Q: What does vdW-DF-C09 give for TaAs2 (No. 139) (fixed WAs2 cell) (remark: doubtful)?
A: The mean Fermi velocity is 4.737 10⁵ m/s.

Task: estimate the LDA (VWN) result for CdSe (No. 225) (+2.4% [111] uniaxial strain).
Answer: mean Fermi velocity 4.401 10⁵ m/s

Q: What does GGA-PBE give for BaSi (Cmcm) (+3% biaxial strain in the (001) plane, other dimensions held) (remark: doubtful)?
A: The mean Fermi velocity is 3.067 10⁵ m/s.

Task: estimate the GGA-PBEsol result for MnTe (No. 194) (under biaxial strain of +1% in the (0001) plane).
Answer: mean Fermi velocity 3.245 10⁵ m/s, largest spin moment on one atom 3.609 μB, energy relative to the unstrained cell 0.565 meV/atom and mean in-plane stress, positive in tension 0.691 GPa
When MnTe (P63/mmc) is measured, the ordered moment is 4.62 μB (for Mn, at 2 K, by neutron diffraction, on a single crystal).

Q: What does LAK give for simple cubic Sb (under an applied pressure of 3 GPa)?
A: The mean Fermi velocity is 16.45 10⁵ m/s.

Q: What does SCAN give for L12 Ni3Ge?
A: The mean Fermi velocity is 1.685 10⁵ m/s.

Q: What does GGA-PBE give for Ni2SeS (No. 187) (sheared by +1.8% between the [1-100] and [0001] axes)?
A: The mean Fermi velocity is 3.679 10⁵ m/s, the energy relative to the unstrained cell is -0.005 meV/atom and the shear stress is 0.029 GPa.

Q: What does PW91 give for HfRuN2 (P-6m2) (on the lattice of HfZrN2) (remark: doubtful)?
A: The mean Fermi velocity is 2.165 10⁵ m/s.

Q: What does GGA-PBEsol give for AlAg (No. 194) (fixed CoAl cell) (remark: doubtful)?
A: The mean Fermi velocity is 7.965 10⁵ m/s.

Task: estimate the revTPSS result for Ru2GeSi (No. 123) (ε_biax = +2% in the (110) plane, all other strains zero) (remark: doubtful).
Answer: mean Fermi velocity 7.613 10⁵ m/s

Task: estimate the revTPSS result for AlCuTi2 (No. 47) (remark: doubtful).
Answer: mean Fermi velocity 3.053 10⁵ m/s

Task: estimate the LDA result for NiAs-type CrSb (under an applied pressure of 10 GPa) (remark: doubtful).
Answer: mean Fermi velocity 2.976 10⁵ m/s

Q: What does PW91 give for NaSn2 (I4/mmm) (remark: doubtful)?
A: The mean Fermi velocity is 8.153 10⁵ m/s.

Task: estimate the r²SCAN result for TaN (P63/mmc) (remark: doubtful).
Answer: mean Fermi velocity 5.007 10⁵ m/s

Task: estimate the r²SCAN result for AlPN2 (No. 187) (remark: doubtful).
Answer: mean Fermi velocity 5.092 10⁵ m/s

Q: What does revTPSS give for Pt2Ir (No. 71) (under biaxial strain of +1% in the (001) plane)?
A: The mean Fermi velocity is 3.538 10⁵ m/s.